With vdW-DF-cx, we obtain for La2Y3PdPt (P-1) (-0.75% biaxial strain parallel to (001)) a near-Fermi-level density of states (DOS, window half-width ≈ 0.4 eV) of 1.177 states/eV per atom.
With PET-OMAD-S (machine-learned potential), we obtain for MgCd2ZnTe4 (P3m1) a shear modulus (VRH average) of 14.29 GPa, an isotropic Young's modulus in the Voigt–Reuss–Hill (VRH) scheme of 38.32 GPa, a C11 of 59.50 GPa, a C12 of 33.18 GPa, a C13 of 25.51 GPa and a C33 of 74.44 GPa.
Calculations on stannite Cu2ZnGeSe4 (I-42m) with OFR2 yield a volume of 21.4 Å3/atom. Experiment gives it a volume of 21.73 Å³/atom (diffraction).
Calculations on Pt3Al (I4/mcm) with DFT (LDA) yield a near-Fermi-level density of states (DOS, window half-width ≈ 0.4 eV) of 0.523 states/eV per atom.
Calculations on ordered Sn0.3Ge0.4Si0.3 (Imm2) (+0.75% biaxial strain parallel to (001)) with DFT-PBEsol yield a near-Fermi-level density of states (DOS, window half-width ≈ 0.2 eV) of 0.031 states/eV per atom, a ΔE vs. the undeformed cell of 0.863 meV/atom and an average of the two in-plane principal stresses (tension taken as positive) of 0.793 GPa.
Calculations on Sr2NiH4 (I4/mmm) with SevenNet-l3i5+D3(BJ) (machine-learned potential) yield a shear modulus (VRH average) of 18.43 GPa, an isotropic Young's modulus in the Voigt–Reuss–Hill (VRH) scheme of 46.55 GPa, a C11 of 57.76 GPa, a C12 of 23.36 GPa, a C13 of 23.17 GPa and a C33 of 43.10 GPa.
With PET-OMat-S (machine-learned potential), we obtain for Sc3S4 (C2/m) (-2.25% biaxial strain parallel to (010)) a volume of 19.6 Å3/atom.
With rev-vdW-DF2, we obtain for HfSnS4 (C2/m) a near-Fermi-level density of states (DOS, window half-width ≈ 0.2 eV) of 0.095 states/eV per atom.
With DFT (LDA), we obtain for C10H9BrClNO2 (P21) (at 2 GPa) a CBM effective mass of 2.89 m₀.
With DFT-PBEsol, we obtain for Rh2AgCu3 (P4/mmm) a theoretical Eg of 0.00 eV.
Calculations on ScNiO3 (R3c) with MACE-MPA-0 (machine-learned potential) (remark: without LO-TO splitting) yield a highest phonon wavenumber at q = 0 (without LO–TO splitting) of 559 cm-1.
With PBEsol+DMFT, we obtain for MnLi3Zn4 (P4/mmm) a largest long-lived d-shell local moment in the paramagnetic state of 2.676 μB and a maximum instantaneous local moment of a d shell of 3.012 μB.